C14Cl2F8 (P21/c): calculated and measured properties

### Volume
| source | value | notes |
|---|---|---|
| r2SCAN+D4 | 12.32 Å³/atom | calculated |
| measured | 12.67 Å³/atom | 193 K, diffraction |